PBEsol run on ordered In0.5Al0.5As0.5Sb0.5 (space group Pmm2, orthorhombic), on the lattice of InGaAsSb finished: calculated bandgap = 0.2 eV
HSE06@PBE run on monoclinic LiBO2, -1% biaxial strain in the (001) plane finished: calculated bandgap = 7.4 eV [measured: unstrained LiBO2 (P21/c): optical gap = 7.56 eV (vacuum-UV transmission cutoff)]
HSE06 run on LaSc2BiO6 (space group R3, rhombohedral) finished: calculated bandgap = 4.2 eV
PBE run on ZnSnAsSb (space group R3m, rhombohedral) finished: calculated bandgap = 0.0 eV
PBE run on Ga2Al2NP3 (space group Pm), +3% shear strain between [010] and [001] finished: calculated bandgap = 0.0 eV
PBEsol run on Li2ZnTiH8 (space group P-1, triclinic), +3% uniaxial strain along [001] finished: calculated bandgap = 1.1 eV
PBE0 run on ordered Ge0.2Si0.8C (space group P3m1, trigonal) finished: calculated bandgap = 3.0 eV
HSE06@PBE run on MgZnSe2 (space group P3m1) finished: calculated bandgap = 2.7 eV
PBE0@PBE run on ordered Mg0.5Cd0.5Sn0.5Ge0.5O3 (space group R3, rhombohedral), -3% biaxial strain in the (0001) plane finished: calculated bandgap = 4.2 eV
r2SCANh run on ordered Cd0.2Hg0.8S (space group I-4m2, tetragonal) finished: calculated bandgap = 0.4 eV
HSE06 run on Pb2HfSnO6 (space group P4/mmm, tetragonal) finished: calculated bandgap = 3.6 eV
HSE06@PBE run on Pb2ZrSnO6 (space group Pmm2, orthorhombic), -1% biaxial strain in the (001) plane finished: calculated bandgap = 3.5 eV
r2SCAN run on ordered K0.5Li0.5NbO3 (space group C2, monoclinic), +2.4% biaxial strain in the (001) plane finished: calculated bandgap = 3.7 eV
HSE06@PBE run on ZrCl4 (space group P2/c, monoclinic), +0.75% biaxial strain in the (010) plane finished: calculated bandgap = 5.2 eV
PBE run on ZrRuN (space group Pmn21, orthorhombic) finished: calculated bandgap = 0.0 eV
HSE06 run on Zr3SiO8 (space group Cmmm) finished: calculated bandgap = 4.1 eV